Simulation summary

Compound & Symmetry & Functional & Mean atomic volume [Å^3/atom] & measured \\
\hline
monoclinic intermetallic Ag$_2$Cd$_2$InGa & Pm, No. 6 & PET-OMAD-S (machine-learned potential) & 19.3 & - \\
monoclinic GaAl$_5$P$_4$As$_2$ & Cm, No. 8 & GGA-PBEsol & 21.2 & - \\
tetragonal germanium(IV) oxide & I4$_1$/amd, No. 141 & optB88-vdW & 11.0 & GeO2 (P42/mnm): volume 9.26 Å³/atom (diffraction) \\
tetragonal intermetallic FeRh$_2$Al$_3$ & P4/mmm, No. 123 & r²SCAN & 12.6 & - \\